Electronic dielectric constant: calculated and measured

rhombohedral Sb2Te3 (R-3m). Calculations give 25.9 with HSE06 hybrid DFT, 30.4 with r2SCAN meta-GGA and 42.1 with r2SCAN+rVV10 with independent particles and r2SCAN+rVV10's gap, on the r2SCAN+rVV10 structure. In the lab it is 51 (in the basal plane, 300 K, infrared reflectance) and 50 (in the basal plane).

defect chalcopyrite CdGa2Se4. Calculations give 7.441 with DFT (PBE), 7.791 with DFT (PBEsol) and 6.62 with r2SCAN meta-GGA. In the lab it is 6.2 (along c) and 6.7 (in the basal plane).

spinel ZnGa2O4 (Fd-3m). Calculations give 4.196 with DFT (PBEsol), 4.15 with DFT-LDA and 4.29 with DFT (PBE). Experiment gives 3.78 (single crystal, infrared ellipsometry).

cristobalite-type BPO4. Calculations give 2.591 with DFT (PBE), 2.45 with HSE06 hybrid DFT and 2.634 with DFT (PBEsol). In the lab it is 2.7 (tetragonal I-4, single crystal, in the basal plane, 300 K, FTIR reflectivity).

rock-salt CoO. Calculations give 4.63 with r2SCAN+U with independent particles and HSE06's gap, on the r2SCAN+U structure, 4.92 with HSE06 hybrid DFT and 4.87 with PBE0. In the lab it is 5.3 (295 K), 4.98 (295 K, infrared reflectivity) and 5.4 (295 K).

alpha-berlinite (AlPO4). Calculations give 2.27 with r2SCAN meta-GGA. Measurements give 2.32 (in the basal plane, optical value quoted from Weber's handbook) and 2.35 (along c, optical value quoted from Weber's handbook).

CoTiO3 (R-3). Calculations give 11.2 with RPBE, 5.28 with HSEsol and 6.23 with PBE+U. Experiment gives 5.18 (ilmenite, single crystal, in the basal plane, 300 K, far-infrared reflectivity fit) and 4.08 (ilmenite, single crystal, along c, 300 K, far-infrared reflectivity fit).

orthorhombic PbZrO3. Calculations give 5.25 with HSE06 hybrid DFT, 5.32 with r2SCANh and 5.65 with r2SCAN meta-GGA. Experiment gives 4.8.

3R-CuAlO2. Calculations give 5.511 with DFT (PBE), 5.25 with r2SCAN meta-GGA and 4.53 with PBE0. In the lab it is 3.6 (single crystal, along c, refractive index from interference fringes) and 5.1 (single crystal, in the basal plane, fit to refractive-index dispersion from interference fringes).

γ-MnS. Calculations give 5.08 with HSE06, on the structure from r2SCAN+rVV10, 5.02 with r2SCAN and HSE06 and 5.02 with HSE06 hybrid DFT. Experiment gives 6 (γ).

rock-salt EuTe. Calculations give 5.98 with B3LYP, 7.13 with HSE06+D3 and 6.68 with r2SCAN with independent particles and HSE06's gap, on the HSE06 structure. Measurements give 5.75 and 5.92.

cubic ZnS. Calculations give 6.122 with DFT-LDA and 6.079 with DFT (PBEsol). In the lab it is 5.1 (cubic, 298 K).